First-principles data

Within r²SCAN+U+rVV10, FeBrCl2 [Pnnm, No. 58] is found to have a density of 3.75 g/cm³ and an energy above competing phases of 52 meV/atom.
Within PBE0, lithium carbonate [P61, No. 169] is found to have a computed band gap of 8.14 eV. In experiments on Li2CO3 (C2/c), the optical gap is 7.5 eV (roughly, between 7.1 and 7.6 eV by the onset's assumed shape, at 295 K, by reflection electron energy loss spectroscopy).
Within r²SCAN+rVV10, Ta3SI7 [Cm, No. 8] is found to have a volume of 30.5 Å³/atom.
Within DFT-PBE, VBe12 [I4/mmm] is found to have a largest atomic moment of 0.47 μB, a magnetisation of 0.00 T, a size of the spin polarisation at Fermi level of 0.0 % and a lead of parallel spins over the best other order of -5 meV per magnetic atom.
Within r²SCAN+U, Mn4ZnO5 [R3m, No. 160] is found to have a net moment of 0.00 μB/atom.
CsPr2Ag3Te5 [Cmcm] was studied in DFT-HSE06 (remark: 4f levels left out), where its computed least direct gap equals 1.73 eV.
Within DFT-r2SCAN, cubic lead magnesium tungstate is found to have a bulk modulus of 147 GPa.
Mo2BaGe2 [I4/mmm, No. 139] was studied in DFT-r2SCAN, where its energy of formation equals -0.18 eV/atom.